First-principles data

GaV2MoO6 (R3) by r2SCAN => largest atomic moment 1.54 μB, magnetisation 0.00 T
Fe3Al2Sn4 (Cmcm) by r2SCAN => largest atomic moment 2.24 μB, magnetisation 0.00 T, size of the spin polarisation at Fermi level 0.00 %, lead of parallel spins over the best other order -76 meV per magnetic atom
Ni7(PO4)6 (P-1) by r2SCAN+U+rVV10 (remark: the magnetic order is undecided) => largest atomic moment 1.69 μB, magnetisation 0.30 T, size of the spin polarisation at Fermi level 100 %, lead of parallel spins over the best other order 2 meV per magnetic atom
Mn2CoGa (Fm-3m) by r2SCAN => largest atomic moment 3.44 μB, magnetisation 1.91 T, size of the spin polarisation at Fermi level 5 %, lead of parallel spins over the best other order 87 meV per magnetic atom [expt.: Mn2CoGa (F-43m): saturation moment per atom = 0.5125 μB (polycrystal, 5 K, SQUID VSM magnetisation)]
Fe3Co4Ga (P4/mmm) by r2SCAN => largest atomic moment 3.07 μB, magnetisation 1.90 T, size of the spin polarisation at Fermi level 80 %, lead of parallel spins over the best other order 240.8 meV per magnetic atom
Cr2B3 (Cmcm) by r2SCAN => largest atomic moment 1.70 μB, magnetisation 0.00 T, size of the spin polarisation at Fermi level 0.00 %
spinel zinc chromite by HSE06 => largest atomic moment 2.45 μB, magnetisation 0.00 T, lead of parallel spins over the best other order -29 meV per magnetic atom
Co2MnSn (F-43m) by r2SCAN => largest atomic moment 3.53 μB, magnetisation 1.44 T, size of the spin polarisation at Fermi level 62 %, lead of parallel spins over the best other order 58 meV per magnetic atom [expt.: Co2MnSn (Fm-3m): saturation magnetisation = 0.993 T (298 K, effective magnetisation, includes small anisotropy contribution; 100 nm film, ferromagnetic resonance); Co2MnSn (L2_1, Fm-3m): ordered moment = 4 μB (for Mn)]
Sr2HfRuO6 (P2_1/c) by r2SCAN (remark: the magnetic order is undecided) => largest atomic moment 1.13 μB, magnetisation 0.18 T, size of the spin polarisation at Fermi level 100 %, lead of parallel spins over the best other order 4 meV per magnetic atom
MnGaSi (P4/nmm) by r2SCAN => largest atomic moment 2.39 μB, magnetisation 0.62 T, size of the spin polarisation at Fermi level 35 %, lead of parallel spins over the best other order 35 meV per magnetic atom
Ba2GdCu3O6 (P4/mmm) by r2SCAN+U => largest atomic moment 6.89 μB, magnetisation 0.00 T, lead of parallel spins over the best other order -116 meV per magnetic atom
Rb2LiRuH6 (P-3m1) by r2SCAN (remark: the magnetic order is undecided) => largest atomic moment 0.52 μB, magnetisation 0.07 T, lead of parallel spins over the best other order 0.0 meV per magnetic atom
Fe5Sb4 (Imm2) by r2SCAN => largest atomic moment 2.79 μB, magnetisation 0.89 T, size of the spin polarisation at Fermi level 27 %, lead of parallel spins over the best other order 27 meV per magnetic atom
LiY12Co6 (Im-3) by r2SCAN (remark: the magnetic order is undecided) => largest atomic moment 0.90 μB, magnetisation 0.00 T, size of the spin polarisation at Fermi level 23 %, lead of parallel spins over the best other order 4 meV per magnetic atom
MnFeGa (P3m1) by r2SCAN => largest atomic moment 3.48 μB, magnetisation 1.75 T, size of the spin polarisation at Fermi level 53 %, lead of parallel spins over the best other order 40 meV per magnetic atom
GdZnGa (P6_3/mmc) by r2SCAN => largest atomic moment 7.20 μB, magnetisation 1.41 T, size of the spin polarisation at Fermi level 1 %, lead of parallel spins over the best other order 11 meV per magnetic atom